Within PBEsol, TiZn₂Al₅ (C2/m) (remark: without LO-TO splitting) is found to have a highest phonon wavenumber at q = 0 (without LO–TO splitting) of 347 cm^-1.

V₇Ni (I4/mmm) was studied in PBEsol (remark: without LO-TO splitting), where its highest phonon wavenumber at q = 0 (without LO–TO splitting) equals 313 cm^-1.

Within PBEsol, TiVInC (P6₃mc) (remark: without LO-TO splitting) is found to have a highest phonon wavenumber at q = 0 (without LO–TO splitting) of 678 cm^-1.

Rh₃Pt₂Ni (P3m1) was studied in SevenNet-l3i5 (machine-learned potential) (remark: not the ground state; without LO-TO splitting), where its highest phonon wavenumber at q = 0 (without LO–TO splitting) equals 283 cm^-1.

Within r2SCAN+D3(BJ), C₁₀H₁₀Fe (P2₁/c) (under 4 GPa pressure) (remark: without LO-TO splitting) is found to have a highest phonon wavenumber at q = 0 (without LO–TO splitting) of 3305 cm^-1. In the lab, C10H10Fe (P21/c) at ambient pressure shows a highest zone-centre phonon of 3101 cm⁻¹ (single crystal, 295 K, ATR-FTIR).

Within r2SCAN+rVV10, C₁₀H₁₄FeN₄O₁₂ (P1̄) (under 4 GPa pressure) (remark: without LO-TO splitting) is found to have a highest phonon wavenumber at q = 0 (without LO–TO splitting) of 3610 cm^-1.

In₂Ni₃As (R3̄m) was studied in PET-OMat-S (machine-learned potential) (remark: without LO-TO splitting), where its highest phonon wavenumber at q = 0 (without LO–TO splitting) equals 288 cm^-1.

Within PBEsol, Sr2AgCuS2F2 (P-4m2) (remark: without LO-TO splitting) is found to have a highest phonon wavenumber at q = 0 (without LO–TO splitting) of 312 cm^-1.

Within PBEsol, Mg₂Zn₃S₄Te (R3m) (remark: without LO-TO splitting) is found to have a highest phonon wavenumber at q = 0 (without LO–TO splitting) of 384 cm^-1.

Ir₃Ni₂ (R3̄m) was studied in PET-OMat-S (machine-learned potential) (remark: without LO-TO splitting), where its highest phonon wavenumber at q = 0 (without LO–TO splitting) equals 250 cm^-1.

hcp copper ((0001) in-plane biaxial strain of +4.5%) was studied in MACE-MPA-0 (machine-learned potential) (remark: without LO-TO splitting), where its highest phonon wavenumber at q = 0 (without LO–TO splitting) equals 235 cm^-1.

Rh₅Ag₃ (Pmm2) was studied in MACE-MPA-0 (machine-learned potential) (remark: without LO-TO splitting), where its highest phonon wavenumber at q = 0 (without LO–TO splitting) equals 192 cm^-1.

COTe (R3m) (+1% axial strain in the [112̄0] direction) was studied in HSE06+D3 (remark: doubtful: the differences between the cells may be largely numerical noise or rounding; without LO-TO splitting), where its highest phonon wavenumber at q = 0 (without LO–TO splitting) equals 2033 cm^-1.

Within SevenNet-0 (machine-learned potential), magnesium hexafluorogermanate (MgGeF₆) (P3̄1c) (remark: without LO-TO splitting) is found to have a highest phonon wavenumber at q = 0 (without LO–TO splitting) of 649 cm^-1.

germanium carbide (GeC) (P6₃/mmc) (-1.2% axial strain in the [0001] direction) was studied in rev-vdW-DF2 (remark: without LO-TO splitting), where its highest phonon wavenumber at q = 0 (without LO–TO splitting) equals 842 cm^-1.

Within SevenNet-l3i5 (machine-learned potential), BaPbSc₄O₈ (Pm) (remark: without LO-TO splitting) is found to have a highest phonon wavenumber at q = 0 (without LO–TO splitting) of 694 cm^-1.

RaSr2Hg6As6 (P-31m) was studied in PET-MAD-S 1.6 (machine-learned potential) (remark: without LO-TO splitting), where its highest phonon wavenumber at q = 0 (without LO–TO splitting) equals 191 cm^-1.

Ti₂CoAl₃ (P6₃/mmc) was studied in EAM (force field) (remark: doubtful: it relaxed to a cell whose proportions differ from the given one's by over 8%; without LO-TO splitting), where its highest phonon wavenumber at q = 0 (without LO–TO splitting) equals 436 cm^-1.

Within PET-MAD-S 1.6 (machine-learned potential), AgAuZnSiTe4 (I-4) (remark: without LO-TO splitting) is found to have a highest phonon wavenumber at q = 0 (without LO–TO splitting) of 336 cm^-1.

wurtzite indium antimonide was studied in PET-OMat-S+D3(BJ) (machine-learned potential) (remark: without LO-TO splitting), where its highest phonon wavenumber at q = 0 (without LO–TO splitting) equals 171 cm^-1. As measured, InSb (zinc blende, F-43m) has a highest zone-centre phonon of 180 cm⁻¹ (Raman spectroscopy).

Within SevenNet-l3i5 (machine-learned potential), Sc₂CdGa₂ (P4/mbm) (remark: without LO-TO splitting) is found to have a highest phonon wavenumber at q = 0 (without LO–TO splitting) of 234 cm^-1.

CrNi₃ (Pmmm) was studied in MEAM (force field) (remark: without LO-TO splitting), where its highest phonon wavenumber at q = 0 (without LO–TO splitting) equals 283 cm^-1.

Within PBEsol, TaMn₂Ga (P4/mmm) (remark: without LO-TO splitting) is found to have a highest phonon wavenumber at q = 0 (without LO–TO splitting) of 289 cm^-1.

Within PET-OMat-S (machine-learned potential), MnPt6Ni5 (Immm) (remark: without LO-TO splitting) is found to have a highest phonon wavenumber at q = 0 (without LO–TO splitting) of 249 cm^-1.